Calculated properties

formula & space group & experiment & theory & remark & ΔE_f [eV atom⁻¹] \\
\hline
Ta2NbV3C3 & P3m1, #156 & - & LDA & - & -0.51 \\
Ti4AuAg & P4/mmm, #123 & - & AM05 & doubtful: it includes the strain energy of another functional's geometry & -0.21 \\
HgSnBi2 & I-42d & - & r²SCAN & - & 0.11 \\
Mg2Pd2Ga & Immm, #71 & - & PET-OMat-S (machine-learned potential) & - & -0.61 \\
alpha-TeO2 & - & formation enthalpy -322.7 kJ/mol (298.15 K) & SevenNet-l3i5+D3(BJ) (machine-learned potential) & - & -1.09 \\
HfTi3Si2C6 & P3m1, #156 & - & PET-OMat-S (machine-learned potential) & - & -0.11 \\
K2ScInO4 & P2/m & - & r²SCAN & - & -2.40 \\
PbCdS2 & R-3m, #166 & - & r2SCAN+rVV10+SOC & - & -0.69 \\
Sc2Te3 & P-3m1, #164 & - & r2SCAN+D3(BJ) & - & -1.39 \\
NbPS & Immm, #71 & - & HSE06 & - & -0.97 \\
ZnCd2HgS3Se & Pm & - & r²SCAN & - & -0.67 \\
HfCuGe & P63/mmc, #194 & - & LDA & doubtful: it includes the strain energy of another functional's geometry & -0.51 \\